First-principles data

Crystal; Symmetry; System; Functional; Remark; Result; expt.
Hg3SeTe2; I-4m2; -0.75% uniaxial strain along [100]; PET-OMAD-S (machine-learned potential); -; volume 33 Å³ per atom; -
CrSiTe3; R-3; +2.4% uniaxial strain along [1-100], other dimensions held; DFT (LDA); -; largest spin moment on one atom 3.543 μB; unstrained CrSiTe3 (rhombohedral van der Waals layered, R-3): ordered moment 2.8 μB (single crystal, for Cr, 2 K, isothermal magnetization)
Al3 Ga1 N4; P3m1, #156; uniaxially strained by +2.4% along [0001]; DD-r2SCANH; -; calculated band gap 5.2 eV; Al0.75Ga0.25N (alloy, wurtzite, P63mc): band gap 5.25 eV (film, 300 K, deep-UV photoluminescence)
Al2 K1 Na1 Si2; P4mm, #99; -; SevenNet-0 (machine-learned potential); -; "shear modulus (Hill average) 12.98 GPa; Young's modulus (Hill average) 32.52 GPa; elastic constant C11 55.27 GPa; elastic constant C12 16.58 GPa; elastic constant C13 14.70 GPa; elastic constant C33 20.18 GPa"; -
Se2 Te6 Ti1 Zr3; P2/m, #10; -; HSE06+D3(BJ); -; formation energy -1.1 eV per atom; -
Au2 V1; Immm, #71; -; DFT-HSE06; "not the ground state; doubtful: it relaxed to a cell whose proportions differ from the given one's by over 8%"; lowest optical phonon at the zone centre (negative if imaginary) 103.7 cm⁻¹; -
Hg2 S1 Se4 Te1 Zn4; Cm, #8; -; DFT-PBEsol; -; lowest optical phonon at the zone centre (negative if imaginary) 16.83 cm⁻¹; -
N3 Nb1 W1 Zr1; P-3m1, #164; -; DFT-r2SCAN; -; "density 10.43 g/cm³; mean distance to the nearest neighbour 2.181 Å; lattice constant a 2.989 Å; lattice constant c 16.88 Å; mean distance from the W site to its 6 nearest neighbours 2.172 Å"; -